{"formula": "SrZrO3", "sg": "Pnma", "xc": "SCAN", "lattice constant a [Å]": 5.834, "lattice constant b [Å]": 8.191, "lattice constant c [Å]": 5.784, "observed": "a = 4.101 Å (perovskite, on the paper's own axes)"}
{"formula": "geikielite (MgTiO3)", "sg": "R-3", "xc": "r2SCAN, under hydrostatic pressure", "bulk modulus [GPa]": 179, "observed": "bulk modulus 161 GPa (single crystal, high-pressure single-crystal X-ray diffraction)"}
{"formula": "α-lithium zinc phosphate", "xc": "DFT-HSE06", "theoretical least direct gap [eV]": 6.29}
{"formula": "Th₇Rh₃ intermetallic", "sg": "P6₃mc", "xc": "DFT-PBEsol", "net moment [μB per atom]": 0.00}
{"formula": "monoclinic Ga2S3", "sg": "Cc", "xc": "r2SCAN0", "highest phonon at Γ with LO-TO splitting [cm⁻¹]": 450, "observed": "Ga2S3 (γ, F-43m): zone-centre LO phonon 10.8 THz (298 K, infrared reflectivity)"}
{"formula": "orthorhombic germanium disulfide", "xc": "BLYP", "remark": "it relaxed far from the starting structure", "energy of formation [eV per atom]": -0.32, "observed": "GeS2 (phase not stated): formation enthalpy -125.4 kJ/mol (298 K)"}
{"formula": "AsCNb₂ MAX phase", "sg": "P6₃/mmc", "xc": "r2SCANh", "remark": "without LO-TO splitting", "top optical phonon [cm⁻¹]": 609}
{"formula": "cadmoselite (cadmium selenide)", "case": "structure from r2SCAN with the rVV10 vdW correction", "xc": "DFT-PBEsol", "remark": "on the structure from r²SCAN+rVV10, of the electrons alone, at long wavelengths", "refractive index": 2.82, "birefringence": 0.00881, "observed": "refractive index 2.4 (at 4300 nm), size of the birefringence 0.019 (single crystal, positive (ne > no))"}
{"formula": "EuLiPSe₄", "sg": "Ama2", "xc": "r2SCAN+rVV10", "spin moment of Eu [μB]": 6.83}
{"formula": "lanthanum germanide (La₅Ge₃)", "sg": "P6₃/mcm", "xc": "DFT-PBEsol", "volume [Å³ per atom]": 29.1}
{"formula": "ZnWO₄ (zinc tungstate)", "sg": "P2/c", "xc": "rVV10", "bulk modulus [GPa]": 147, "observed": "bulk modulus 145 GPa (wolframite, powder, high-pressure x-ray diffraction)"}
{"formula": "rock-salt europium monoxide", "xc": "r2SCAN+D4", "spin moment of Eu [μB]": 6.65, "observed": "ordered moment 6.9 μB (rock salt, for Eu)"}
{"formula": "Pd(IO₃)₂ (palladium iodate)", "sg": "Pbca", "xc": "MS2", "energy of formation [eV per atom]": -0.35}
{"formula": "monoclinic copper germanium sulfide", "xc": "HSE06+D3", "isotropic shear modulus [GPa]": 35.9, "isotropic Young's modulus [GPa]": 94.5, "isotropic Poisson's ratio": 0.316, "elastic constant C11 [GPa]": 144, "elastic constant C12 [GPa]": 59.9, "elastic constant C13 [GPa]": 51.9}
{"formula": "rock-salt CaSe", "sg": "Fm-3m", "xc": "MS2", "volume [Å³ per atom]": 26.0}
{"formula": "CsCl-type AuTm", "xc": "DFT-r2SCAN", "volume [Å³ per atom]": 21.9, "observed": "volume 21.73 Å³/atom (diffraction)"}
{"formula": "monoclinic molybdenum dioxide", "xc": "DFT-r2SCAN", "energy of formation [eV per atom]": -2.11, "observed": "formation enthalpy -587.9 kJ/mol, or -2.031 eV/atom (298 K, Kubaschewski thermochemical tables)"}
{"formula": "magnesium aluminate spinel", "sg": "Fd3̄m", "xc": "r2SCAN0", "remark": "the highest of several", "LO phonon at Γ [cm⁻¹]": 884}
{"formula": "bixbyite indium oxide", "sg": "Ia3̄", "case": "r2SCAN-optimized structure", "xc": "G0W0@r2SCAN", "theoretical band gap [eV]": 2.86, "observed": "band gap 2.8 eV (cubic, direct)"}
{"formula": "AuCl₃ (gold(III) chloride)", "sg": "P2₁/c", "xc": "rVV10", "volume [Å³ per atom]": 25.9, "observed": "volume 26.81 Å³/atom (diffraction)"}
{"formula": "titanite-type CaO₅Si₂", "sg": "C2/c", "xc": "AM05", "isotropic shear modulus [GPa]": 76.7, "isotropic Young's modulus [GPa]": 199, "isotropic Poisson's ratio": 0.300, "elastic constant C11 [GPa]": 249, "elastic constant C12 [GPa]": 85.8, "elastic constant C13 [GPa]": 87.3}
{"formula": "antifluorite sodium telluride", "xc": "PET-MAD (a learned potential that was trained on r2SCAN), at its own relaxed structure and not DFT's", "volume [Å³ per atom]": 32.0, "observed": "volume 32.42 Å³/atom (diffraction)"}
{"formula": "Be (beryllium)", "sg": "P6₃/mmc", "xc": "DFT-PBEsol", "remark": "without LO-TO splitting", "top optical phonon [cm⁻¹]": 698}
{"formula": "KPb2Cl5", "sg": "P21/c", "xc": "revPBE+D3", "remark": "it relaxed far from the starting structure", "lattice constant a [Å]": 8.886, "lattice constant b [Å]": 7.911, "lattice constant c [Å]": 12.521, "cell angle β [degrees]": 90.04}
{"formula": "Pd₃P₂S₈ (palladium thiophosphate)", "sg": "P3̄m1", "case": "structure from r2SCAN with the rVV10 vdW correction", "xc": "mTASK", "theoretical least direct gap [eV]": 2.23}
{"formula": "bismuthinite (Bi2S3)", "sg": "Pnma", "xc": "revTPSS, Reuss's bound, as under hydrostatic pressure", "bulk modulus [GPa]": 31, "observed": "bulk modulus 38.9 GPa (powder, pressure-volume equation of state)"}
{"formula": "NaCl-type neodymium nitride", "xc": "r2SCAN+D4", "volume [Å³ per atom]": 17.0, "observed": "volume 17.18 Å³/atom (diffraction)"}
{"formula": "Ba2CuTeO6", "sg": "C2/m", "xc": "revPBE+D3", "remark": "the highest of several in any direction", "LO phonon at Γ [cm⁻¹]": 646}
{"formula": "trirutile zinc tantalate", "xc": "revPBE", "static permittivity": 52.9, "observed": "ZnTa2O6 (Pbcn): static permittivity 37.6 (ceramic, microwave frequency)"}
{"formula": "anglesite (lead sulfate)", "xc": "LAK", "volume [Å³ per atom]": 13.6}
{"formula": "CsCl-type LuPd", "sg": "Pm-3m", "xc": "optB88-vdW", "energy of formation [eV per atom]": -0.96}
{"formula": "Sb2O5", "sg": "C2/c", "xc": "vdW-DF-cx", "volume [Å³ per atom]": 11.7, "observed": "volume 11.37 Å³/atom (diffraction)"}